Simulation summary

NbWFe2Ga4Ge4 (space group I-42m)
functional: DFT (PBE)
remark: not the ground state; doubtful: it includes the strain energy of another functional's geometry
formation energy from the elements: 0.01 eV per atom

orthorhombic MnSmCsSe$_4$ (space group No. 19)
functional: DFT (PBE)
remark: 4f levels left out
calculated E$_{CBM}$ − E$_{VBM}$ over the mesh k-points only (may exceed the true E$_g$, taken as 0 if below 0.1 eV): 0.00 eV

LaCuOS (space group P4/nmm)
functional: HSE06 hybrid DFT
calculated band gap: 2.77 eV
experimental value: band gap = 3.1 eV (ZrCuSiAs type, direct)

Cd2SbTaAs4 (space group Pmm2)
functional: r2SCAN meta-GGA
ρ: 6.062 g cm⁻³
mean nearest-neighbor separation: 2.562 Å
a: 4.227 Å
unit-cell parameter b: 8.945 Å
c lattice constant: 5.994 Å
mean bond length between the Cd site and its 4 nearest neighbours: 2.670 Å

trigonal GaInN$_2$ (space group No. 156), at 6 GPa
functional: GW (G₀W₀@PBE)
calculated band gap: 0.96 eV
experimental value: In0.5Ga0.5N (alloy, wurtzite, P63mc): band gap = 1.75 eV (film, 295 K, optical absorption)

cubic Al$_2$PdAg (space group No. 225), on the lattice of LiPdAl2
functional: PET-OMAD-S (machine-learned potential)
remark: without LO-TO splitting
highest Γ-point phonon frequency: 291 cm-1

monoclinic W$_3$Ge$_2$Si$_4$ (space group No. 8), +2.25% biaxial strain in the (100) plane, other dimensions held
functional: DFT-LDA
remark: doubtful
mean density of states in a window of roughly ±0.2 eV centred on E$_F$: 0.148 states/eV per atom

tetragonal HfZrBa$_2$O$_6$ (space group No. 123)
functional: DFT (PBEsol)
volume per atom: 14.5 Å³/atom

GaSc4N5 (space group I4/m)
functional: DFT (PBEsol)
remark: without LO-TO splitting
highest Γ-point phonon frequency: 570 cm-1

trigonal MoNb$_2$TiN$_4$ (space group No. 164), -0.5% biaxial strain in the (0001) plane
functional: AM05
mean density of states in a window of roughly ±0.2 eV centred on E$_F$: 0.394 states/eV per atom

trigonal VTa$_3$S$_7$Se (space group No. 156)
functional: PBE+D3(BJ)
remark: doubtful
mean density of states in a window of roughly ±0.4 eV centred on E$_F$: 0.626 states/eV per atom
degree of spin polarisation around E$_F$: -8.48 %

tetragonal MnLu$_2$O$_4$ (space group No. 130)
functional: PBE+U
maximum atom-resolved spin moment: 4.460 Bohr magnetons